HSE06@PBE gives ordered RuGe<sub>0.5</sub>Si<sub>0.5</sub> (space group #4) (+1% isotropic strain within the (001) plane) (remark: doubtful: the step to a band edge, which was taken from another method's bands, may not hold here) a theoretical energy gap of 0.2 eV. Measurements on unstrained RuGe0.5Si0.5 (alloy, P213) find a band gap of 0.2 eV (electrical transport).

PBEsol gives a freestanding sheet of GeSe (uniaxial strain of +4.8% parallel to the shortest primitive vector) an energy difference ΔE with respect to the unstrained lattice of 11.72 meV atom⁻¹ and a 2D uniaxial stress σ (positive in tension) of 2.026 N/m.

rev-vdW-DF2 predicts that MgPbS<sub>2</sub> (space group #160) (at 1.5 GPa) has a hole effective mass m<sub>h</sub>* harmonically averaged over directions of 0.723 m_e.

LDA predicts that Ga<sub>4</sub>PAsSb<sub>2</sub> (space group #40) has a cell volume per atom of 24 Å3/atom.

rev-vdW-DF2 predicts that PbSiCSn (space group #25) (-1% [010] uniaxial strain) has a density of states N(E) averaged over approximately E<sub>F</sub> ± 0.2 eV of 0.266 states/eV per atom, an average band velocity magnitude at E<sub>F</sub> of 8.931 10⁵ m/s and a σ (uniaxial, tension positive) of -0.908 GPa.

r2SCAN gives wurtzite InP (space group #186) a hole effective mass m<sub>h</sub>* harmonically averaged over directions of 0.204 m_e. In the lab, InP (P63mc) shows a hole mass of 0.81 m_e (nanostructure, along c, magneto-photoluminescence up to 29 T).

PBEsol predicts that Ga<sub>4</sub>NPAs<sub>2</sub> (space group #160) has a ΔH<sub>f</sub> of -0.2 eV per atom.

PBE gives WSTe (space group #187) (remark: doubtful: it includes the strain energy of another functional's geometry) a ΔH<sub>f</sub> of -0.3 eV per atom.